Computed values

We ran r2SCAN meta-GGA on Ti4N5 (I4/m) and found that its cell length a is 6.670 Å, its c-axis length is 4.134 Å, its crystallographic density Dx is 4.722 g/cm³, its average nearest-neighbor distance ⟨dNN⟩ is 2.042 Å, its shortest bond length from N to its first coordination sphere is 2.042 Å and its largest N–ligand distance in the first coordination shell is 2.204 Å.

We ran MGGAC on Nb₂MoO₈ (Cmm2) (+3% biaxial strain in the (001) plane, other dimensions held) and found that its hole effective mass (harmonic mean over directions) is 2.534 m_0.

When C₃Ge₁₂Si (R3m) is calculated with PET-MAD-S 1.6 (machine-learned potential), the V/N is 18 Å³ per atom.

We ran HSE06+D3 on CHN5O3 (Cc) (-1.6% uniaxial strain along [001]) and found that its cell length a is 8.022 Å, its lattice parameter b is 9.238 Å, its c-axis length is 6.213 Å, its crystallographic density Dx is 1.921 g/cm³, its average nearest-neighbor distance ⟨dNN⟩ is 1.221 Å and its shortest bond length from O to its first coordination sphere is 1.014 Å. In experiments on CHN5O3 (Cc), a = 7.995, b = 9.14, c = 6.227 Å (single crystal, 173 K, single-crystal X-ray diffraction, on the paper's own axes).